DFT results

PBEsol predicts that InAl3P2As2 [P-4m2] has a calculated direct band gap of 1.218 eV.
PBEsol predicts that O3-NaRhO2 ((0001) biaxial strain, ε = +2%) has a calculated direct band gap of 1.371 eV. Experiment gives unstrained NaRhO2 (R-3m) a band gap of 1.8 eV (298 K, UV-vis diffuse reflectance).
GW (G0W0@PBE) gives BeZn2S3 [P3m1] a calculated direct band gap of 4.124 eV.
HSE06@PBE predicts that zinc-blende ZnSe [F-43m] (-2% uniaxial strain along [111]) has a calculated direct band gap of 2.323 eV. In the lab, unstrained ZnSe (zincblende, F-43m) shows a band gap of 2.7 eV (298 K).